First-principles data

## RhCoAl₂ (space group No. 123)
SevenNet-l3i5 (machine-learned potential) results
mean atomic volume: 12.7 A^3/atom

## tetragonal molybdenum(IV) oxide
GGA-PBE results
mean atomic volume: 11.1 A^3/atom
lab value: volume 11.02 Å³/atom (diffraction)

## iron(III) phosphide (space group No. 216)
GGA-PBE results
mean atomic volume: 15.5 A^3/atom
lab value: FeP (Pna21): volume 11.65 Å³/atom (diffraction)

## Li₅SbO₅ (space group No. 12)
r²SCAN results
mean atomic volume: 9.6 A^3/atom
lab value: volume 9.64 Å³/atom (diffraction)

## Cs₂LiBiCl₆ (space group No. 225), at 4 gigapascals
r²SCAN+rVV10+SOC results
mean atomic volume: 25.8 A^3/atom

## alpha-dilanthanum trisulfide, (001) plane strained biaxially by +1%
LDA results
mean atomic volume: 23.8 A^3/atom
lab value: unstrained La2S3 (Pnma): volume 25.78 Å³/atom (diffraction)

## Ni2In-type Cu₂In, at 5 gigapascals
r²SCAN results
mean atomic volume: 14.3 A^3/atom

## CaCu2Si2 (space group I4/mmm), at 6 GPa
LDA results
mean atomic volume: 14.6 A^3/atom
lab value: CaCu2Si2 (I4/mmm) at ambient pressure: volume 16.32 Å³/atom (diffraction)

## Rh₅PtB₆ (space group No. 155), (0001) plane strained biaxially by -1%
GGA-PBEsol results
mean atomic volume: 10.1 A^3/atom

## ordered Si₀.₅Ge₀.₂₅Sn₀.₂₅ (space group No. 115), (001) plane strained biaxially by +1.5%
GGA-PBE results
mean atomic volume: 25.4 A^3/atom

## TiCoNiSi6 (space group I4mm)
GGA-PBE results
mean atomic volume: 14.3 A^3/atom

## PbGeSi₂O₈ (space group No. 156)
PET-OMat-S (machine-learned potential) results
mean atomic volume: 21.6 A^3/atom

## TaMo₃CN (space group No. 8), (001) plane strained biaxially by +2.25%
GGA-PBEsol results
mean atomic volume: 12.6 A^3/atom

## SnSb (space group Pmna), -3% biaxial strain in the (001) plane
SevenNet-l3i5 (machine-learned potential) results
mean atomic volume: 28.0 A^3/atom
lab value: unstrained SnSb (Fm-3m): volume 28.79 Å³/atom (diffraction)

## Hf₂WSiO₈ (space group No. 160)
GGA-PBEsol results
mean atomic volume: 25.5 A^3/atom

## ScInCd₂Al₂O₈ (space group No. 6), at 3 gigapascals
SevenNet-0 (machine-learned potential) results
mean atomic volume: 12.2 A^3/atom

## baddeleyite-type titanium(IV) oxide (space group No. 14), (010) plane strained biaxially by -1%
GGA-PBEsol results
mean atomic volume: 9.5 A^3/atom
lab value: unstrained TiO2 (P21/c): volume 8.68 Å³/atom (diffraction)

## Pt₂CuAl₆ (space group No. 139)
MACE-MPA-0 (machine-learned potential) results
mean atomic volume: 17.0 A^3/atom

## Cu₆Al₅ (space group No. 15), (001) plane strained biaxially by +3%
EAM (force field) results
mean atomic volume: 14.7 A^3/atom

## zinc aluminate spinel (space group No. 227), (001) plane strained biaxially by -1.5%
GGA-PBE results
mean atomic volume: 9.6 A^3/atom
lab value: unstrained ZnAl2O4 (Fd-3m): volume 9.44 Å³/atom (diffraction)

## Ca₃ZnSe₄ (space group No. 221)
SevenNet-0 (machine-learned potential) results
mean atomic volume: 24.8 A^3/atom

## LiHg₃ (space group No. 194), (0001) plane strained biaxially by +1.2%
PET-OMat-S (machine-learned potential) results
mean atomic volume: 22.8 A^3/atom

## CoNiSi₄ (space group No. 123), +0.75% axial strain in the [001] direction
GFN1-xTB (tight binding) results
mean atomic volume: 14.2 A^3/atom

## ScInAl₂O₆ (space group No. 146)
GGA-PBEsol results
mean atomic volume: 10.0 A^3/atom

## rock-salt CrN (space group Fm-3m)
GGA-PBE results
remark: not the ground state
mean atomic volume: 9.0 A^3/atom
lab value: volume 8.92 Å³/atom (diffraction)

## Zr2Nb2MoC5 (space group R-3m), -1.5% biaxial strain in the (11-20) plane
MACE-MPA-0 (machine-learned potential) results
mean atomic volume: 11.7 A^3/atom

## barium zirconium trisilicate (space group No. 188)
GGA-PBE results
mean atomic volume: 14.7 A^3/atom

## VRh₂Sn (space group No. 139), (001) plane strained biaxially by -0.5%
SCAN results
mean atomic volume: 14.9 A^3/atom
lab value: unstrained VRh2Sn (I4/mmm): volume 15.04 Å³/atom (diffraction)

## TiMoSe₂S₂ (space group No. 187), (0001) plane strained biaxially by -1%
PBE+D3(BJ) results
mean atomic volume: 18.7 A^3/atom

## BiOF (space group Fddd)
GGA-PBEsol results
mean atomic volume: 15.4 A^3/atom
lab value: BiOF (P4/nmm): volume 14.66 Å³/atom (diffraction)

## ScLuO3 (space group P3m1)
GGA-PBE results
mean atomic volume: 11.9 A^3/atom

## Na₃WN₃ (space group No. 9), (010) plane strained biaxially by +0.5%
GGA-PBE results
mean atomic volume: 15.8 A^3/atom
lab value: unstrained Na3WN3 (Cc): volume 15.37 Å³/atom (293 K, diffraction)